First-principles data

Task: estimate the r2SCAN+rVV10 result for a (201) slab of Rb6Cr2Se7 (No. 5) (remark: may be polar).
Answer: surface energy per unit area 0.29 J m-2

Q: What does r²SCAN give for Sr2IrTaO6 (No. 194)?
A: The mean atomic volume is 13.1 Å3/atom.

Q: What does r2SCAN+U, scaled to measurement give for CaBiZnO2(AsO4) (Pnma)?
A: The r²SCAN+U emission energy Eem of Mn²⁺ is 1.61 eV.

Task: estimate the r2SCAN+rVV10 result for KSn30MoSe32 (No. 1) (remark: the magnetic order is undecided).
Answer: total magnetic moment per atom 0.05 μ_B/atom

Q: What does r²SCAN give for RbLuSe2 (No. 166) (nonmagnetic calculation)?
A: The mean atomic volume is 29.6 Å3/atom.
Measurements on RbLuSe2 (R-3m) find a volume of 29.06 Å³/atom (153 K, diffraction).

Task: estimate the r2SCAN+rVV10 result for Sr8O7 (P4/mmm).
Answer: shear elastic modulus 52 GPa

Q: What does r²SCAN give for a (110) slab of Mn2FeRh4Sb (No. 139)?
A: The surface energy per unit area is 1.60 J m-2.

Task: estimate the r2SCAN+rVV10 result for CsDySe2 (No. 166).
Answer: calculated density 5.93 g/cc and formation energy with respect to competing phases -99 meV atom⁻¹

Task: estimate the r2SCAN+rVV10 result for Nb2MoO6(SO4)2 (No. 2).
Answer: formation energy -2.08 eV/atom

Task: estimate the an estimate of Ce³⁺'s light (PBEsol ΔSCF and a learned potential's force constants, scaled to measurement) result for Sr3SiO5 (strontium oxyorthosilicate) (No. 130).
Answer: predicted energy of the 5d–4f luminescence of Ce³⁺ 2.60 eV

Q: What does r²SCAN give for Ru3Ga (No. 5)?
A: The bulk modulus K is 265 GPa.

Task: estimate the r2SCAN+rVV10 result for BiInTe (No. 62).
Answer: bulk modulus K 25 GPa

Task: estimate the r²SCAN result for the (001) surface of CuP15 (P21/c).
Answer: surface energy per unit area 0.13 J m-2

Task: estimate the r2SCAN+rVV10 result for La29As24Te4Se3 (No. 139).
Answer: total magnetic moment per atom 0.00 μ_B/atom

Task: estimate the r²SCAN result for BaTiN2 (No. 129).
Answer: total magnetic moment per atom 0.00 μ_B/atom

Task: estimate the r²SCAN result for BaSr2O3 (No. 71).
Answer: calculated density 5.38 g/cc, formation energy with respect to competing phases 25 meV atom⁻¹ and cohesive energy per atom 5.24 eV/atom

Task: estimate the r²SCAN result for a (211) slab of trirutile Cr2WO6.
Answer: surface energy per unit area 1.49 J m-2

Task: estimate the r²SCAN result for Pt4InSn3 (No. 194).
Answer: formation energy -0.62 eV/atom

Task: estimate the r2SCAN+rVV10 result for a (10-13) slab of ordered InSe0.5S0.5 (No. 156) (remark: perhaps lowered by a distortion).
Answer: surface energy per unit area 0.29 J m-2

Task: estimate the the study of doping limits (r2SCAN+rVV10, against HSE06's band edges) result for Na2Cu2MgSi2Se6 (C2).
Answer: p-type pinning energy relative to the VBM 0.67 eV, n-type doping limit below the conduction band minimum 1.51 eV and lower of the two doping limits, each measured into the gap from its band edge 0.67 eV

Task: estimate the r²SCAN result for the (11-20) surface of YTiNb2S6 (P6322).
Answer: surface energy per unit area 0.95 J m-2

Q: What does r²SCAN give for a (041) slab of PaHf2O2N3 (No. 63)?
A: The surface energy per unit area is 1.23 J m-2.

Q: What does r²SCAN give for tetragonal diplatinum silicide?
A: The calculated density is 14.99 g/cc, the formation energy with respect to competing phases is -73 meV atom⁻¹, the cohesive energy per atom is 6.11 eV/atom and the density of states at the Fermi level is 0.23 per eV per atom.
In the lab, it shows a density of 15.196 g/cm³ (α, ZrH2 type, at 34 at.% Si, X-ray density).

Q: What does r²SCAN give for Li2Y4W7O22 (P3)?
A: The computed smallest direct gap is 1.57 eV.

Q: What does r2SCAN+rVV10 give for the (001) surface of anti-Ruddlesden–Popper Ca4As2O (I4/mmm)?
A: The surface energy per unit area is 0.74 J m-2.

Q: What does HSE06 give for CaBeAlPN4 (P31)?
A: The computed Eg is 4.95 eV.

Q: What does r²SCAN give for a (01-1) slab of Li7AlNb2O10 (No. 2)?
A: The VBM depth below vacuum is 5.92 eV.

Task: estimate the HSE06 with spin-orbit coupling result for minium (lead tetroxide).
Answer: computed Eg 2.03 eV
When it is measured, the band gap is 2.1 eV (n-type).

Task: estimate the BEEF-vdW result for orthorhombic beryllium silicon nitride (No. 33).
Answer: mean atomic volume 8.5 Å3/atom
As measured, BeSiN2 (Pna21) has a volume of 8.36 Å³/atom (diffraction).

Task: estimate the the spin-polarised Bethe-Salpeter equation (on G0W0's levels from HSE06) result for La4Zn2TaVO12 (No. 2).
Answer: lowest d-d exciton energy (BSE) 0.10 eV

Q: What does r²SCAN give for Sc2NiCu3 (No. 166)?
A: The calculated density is 6.53 g/cc, the formation energy with respect to competing phases is 28 meV atom⁻¹, the cohesive energy per atom is 4.34 eV/atom and the density of states at the Fermi level is 0.65 per eV per atom.

Task: estimate the r²SCAN result for Hf2HgB3 (No. 164).
Answer: formation energy -0.83 eV/atom